At the optB88-vdW//rev-vdW-DF2 level, rhombohedral vanadium trichloride [R-3] (remark: has imaginary modes; open d shells are described poorly without a U; on a k-mesh that can miss the band edges) shows a calculated bandgap of 0.00 eV. Experimentally, VCl3 (R-3) has a band gap of 2.08 eV (film, 1 layer, 4.3 K, scanning tunnelling spectroscopy).

According to DD-PBE0 on r2SCAN+rVV10 geometries, layered perovskite Sr3Ti2O7 (Ruddlesden-Popper type) with Hf occupying 1 of the Ti sites in every 2 formula units (cell and ions fully relaxed at 0 GPa, C2) (remark: not checked against measurements) has a calculated bandgap of 3.78 eV.

According to r2SCAN+rVV10, ZB ZnO containing 33.3% magnesium (cation basis) (stress-free, Zn32Mg16O48 SQS supercell, one configuration) (remark: the same calculation in HSE06 missed its lab check) has a calculated bandgap (counting any defect levels) of 1.91 eV.

At the r2SCAN meta-GGA level, titanium-doped, cation-deficient GaN, hexagonal BN-like polymorph with planarity enforced, 18.8% dopant and 6.25% compensating vacancies on cation sites (stress-free, Ga36Ti9N48 SQS supercell, one configuration) (remark: the same calculation in HSE06 missed its lab check) shows a calculated bandgap (counting any defect levels) of 1.97 eV.

According to HSE06 on r2SCAN+rVV10 geometries, layered hexagonal (held flat) AlN with Ca on 16.7% of the cation sites and Ta on 8.33% of the cation sites (stress-free, one quasi-random Al36Ca8Ta4N48 cell) (remark: this method missed its lab check) has a calculated bandgap (counting any defect levels) of 2.03 eV.

According to DFT-LDA, Gd-substituted GaN in the layered hexagonal phase, kept flat, with Gd at 4.17% cation-site occupancy (stress-free, Ga46Gd2N48 SQS supercell, one configuration) (remark: the same calculation in HSE06 missed its lab check; 4f levels left out) has a calculated bandgap (counting any defect levels) of 1.59 eV.

At the r2SCAN meta-GGA level, wurtzite GaN with As on 2.08% of the anion sites (stress-free, Ga48N47As cell) (remark: the same calculation in HSE06 missed its lab check) shows a calculated bandgap (counting any defect levels) of 1.86 eV.

According to r2SCAN+rVV10, polar orthorhombic (Pca21) Hf0.5Zr0.5O2 with Gd on 12.5% of the cation sites and compensating vacancies on 3.12% of the O sites ((111) film, -2% epitaxial strain, one Hf14Zr14Gd4O62 SQS supercell) (remark: not checked against measurements; 4f levels left out) has a calculated bandgap (counting any defect levels) of 4.17 eV.

At the HSE06 on r2SCAN+rVV10 geometries level, rutile TiO2 with 1 Ti replaced by Al and 1 interstitial hydrogen in a supercell of 8 formula units (film orientation: (001), biaxial strain: -2%, space group: P1, configuration: lowest in energy found) (remark: not checked against measurements) shows a calculated bandgap of 3.76 eV.

At the DFT-LDA level, NaCl-type AlN with 16.7% Zn and 8.33% V substitution on the cation sublattice (stress-free, Al36Zn8V4N48 SQS supercell, one configuration) (remark: the same calculation in HSE06 missed its lab check) shows a calculated bandgap (counting any defect levels) of 0.37 eV.

At the r2SCAN+rVV10 level, (Li, P)-codoped w-AlN with Li on 16.7% and P on 16.7% of cation sites (stress-free, Al32Li8P8N48 SQS supercell, one configuration) (remark: the same calculation in HSE06 missed its lab check) shows a calculated bandgap (counting any defect levels) of 0.62 eV.

According to HSE06 on r2SCAN+rVV10 geometries, HfO2 (polar orthorhombic, Pca2_1) co-doped with Al on 6.25% and Sc on 6.25% of cation sites, with charge-compensating vacancies on 3.12% of the O sublattice (zero stress, one Hf28Al2Sc2O62 SQS supercell, coherent switching, oxygen moving across the cation planes, Pbcm pathway) has a calculated bandgap (at the transition state) of 4.94 eV.